{"compound": "MoWZr2S8", "space_group": "P3m1", "method": "LDA", "remark": "doubtful", "density of states N(E) averaged over approximately E_F ± 0.4 eV [states/eV per atom]": 0.158}
{"compound": "V2O3", "space_group": "Ia-3", "method": "r²SCAN", "density of states N(E) averaged over approximately E_F ± 0.4 eV [states/eV per atom]": 0.511, "spin polarization near the Fermi level [%]": 99.99, "maximum spin magnetic moment on a single atom [Bohr magnetons]": 1.619, "experiment": "ordered moment = 0.71 μB (cubic bixbyite, for V, 4 K, neutron powder diffraction)"}
{"compound": "Pd3Cu2Au4Sb3", "space_group": "P3m1", "method": "LDA", "density of states N(E) averaged over approximately E_F ± 0.4 eV [states/eV per atom]": 0.500}
{"compound": "Cr7Mo6", "space_group": "R-3m", "method": "PBE", "density of states N(E) averaged over approximately E_F ± 0.4 eV [states/eV per atom]": 1.165, "isotropic shear modulus μ (Hill approximation) [GPa]": 79.18, "Hill Young's modulus E_H [GPa]": 215.3, "elastic modulus C11 [GPa]": 371.4, "elastic modulus C12 [GPa]": 218.6, "elastic modulus C13 [GPa]": 179.0}
{"compound": "In", "space_group": "R-3m", "method": "PBE+D3", "remark": "doubtful", "density of states N(E) averaged over approximately E_F ± 0.4 eV [states/eV per atom]": 0.444}
{"compound": "VHf2TaO8", "space_group": "Cmm2", "method": "PBEsol", "density of states N(E) averaged over approximately E_F ± 0.4 eV [states/eV per atom]": 0.316, "spin polarization near the Fermi level [%]": 99.71, "maximum spin magnetic moment on a single atom [Bohr magnetons]": 1.747}
{"compound": "KCo2Ga9", "space_group": "P6/mmm", "method": "LAK", "density of states N(E) averaged over approximately E_F ± 0.4 eV [states/eV per atom]": 0.219}
{"compound": "TaSiC2", "space_group": "P3m1", "system": "P3m1 order with 12% unlike pairs", "method": "r²SCAN", "remark": "doubtful: the average over energy may be far from the value at the Fermi level itself, and can even change the other way", "density of states N(E) averaged over approximately E_F ± 0.4 eV [states/eV per atom]": 0.203}
{"compound": "ordered Ba0.5Sr0.5O10", "space_group": "P422", "system": "+1% uniaxial strain along [110]", "method": "LDA", "density of states N(E) averaged over approximately E_F ± 0.4 eV [states/eV per atom]": 0.588}
{"compound": "NbWMo2S8", "space_group": "Pmm2", "method": "GFN1-xTB (tight binding)", "density of states N(E) averaged over approximately E_F ± 0.4 eV [states/eV per atom]": 0.368, "isotropic shear modulus μ (Hill approximation) [GPa]": 24.68, "Hill Young's modulus E_H [GPa]": 64.36, "VRH Poisson's ratio": 0.304}
{"compound": "NiCdAg3Se4", "space_group": "P-43m", "system": "spins alternating (111) planes", "method": "RPBE", "density of states N(E) averaged over approximately E_F ± 0.4 eV [states/eV per atom]": 0.764, "maximum spin magnetic moment on a single atom [Bohr magnetons]": 0.990}
{"compound": "Ru2Zr", "space_group": "P6_3/mmc", "method": "SCAN", "density of states N(E) averaged over approximately E_F ± 0.4 eV [states/eV per atom]": 0.934}
{"compound": "ReW3S2Se6", "space_group": "P3m1", "method": "LDA", "density of states N(E) averaged over approximately E_F ± 0.4 eV [states/eV per atom]": 0.236}
{"compound": "CaCl2-type VO2", "method": "SCAN", "density of states N(E) averaged over approximately E_F ± 0.4 eV [states/eV per atom]": 0.443, "spin polarization near the Fermi level [%]": 99.40, "maximum spin magnetic moment on a single atom [Bohr magnetons]": 1.107}
{"compound": "Pt2ZnSe3", "space_group": "P-3m1", "method": "PBEsol", "density of states N(E) averaged over approximately E_F ± 0.4 eV [states/eV per atom]": 0.156}
{"compound": "MnPt5Ni6", "space_group": "P4/mmm", "system": "-1% biaxial strain in the (001) plane", "method": "PBEsol", "density of states N(E) averaged over approximately E_F ± 0.4 eV [states/eV per atom]": 1.449, "spin polarization near the Fermi level [%]": -20.70, "maximum spin magnetic moment on a single atom [Bohr magnetons]": 3.307, "energy difference ΔE with respect to the unstrained lattice [meV/atom]": 1.848, "mean in-plane stress σ_∥ (positive = tensile) [GPa]": -2.588}